{"compound": "Y2BiO2", "space_group": "I4/mmm", "system": "+1.2% biaxial strain in the (100) plane", "method": "HSE06", "volume per atom [Å^3/atom]": 20.4}
{"compound": "cubic Ba2 In1 O6 Ru1", "space_group": "Fm-3m", "system": "under biaxial strain of +1.5% in the (111) plane", "method": "r2SCAN", "remark": "not the ground state", "volume per atom [Å^3/atom]": 14.1, "measured": "unstrained Ba2 In1 O6 Ru1 (P-3m1): volume = 14.34 Å³/atom (diffraction)"}
{"compound": "monoclinic Au1 Br2 Cl1 Na4", "space_group": "P2/m", "method": "SevenNet-l3i5 (machine-learned potential)", "volume per atom [Å^3/atom]": 26.6}
{"compound": "cubic GeF₄ (germanium(IV) fluoride)", "space_group": "I-43m", "system": "P = 2 GPa", "method": "MACE-MPA-0+D3(BJ) (machine-learned potential)", "volume per atom [Å^3/atom]": 15.4, "measured": "GeF4 (I-43m) at ambient pressure: volume = 16.50 Å³/atom (diffraction)"}
{"compound": "rock-salt BaO", "space_group": "Fm-3m", "method": "PBEsol+D3(BJ)", "volume per atom [Å^3/atom]": 20.2}
{"compound": "monoclinic Ge1 Se6 Sn2", "space_group": "C2/m", "method": "vdW-DF-cx", "volume per atom [Å^3/atom]": 24.7}
{"compound": "YB2C2", "space_group": "I4/mcm", "method": "PBEsol", "volume per atom [Å^3/atom]": 10.0}
{"compound": "tetragonal Co1 Ga1 Ir2", "space_group": "P4/mmm", "method": "OFR2", "remark": "not the ground state", "volume per atom [Å^3/atom]": 13.0}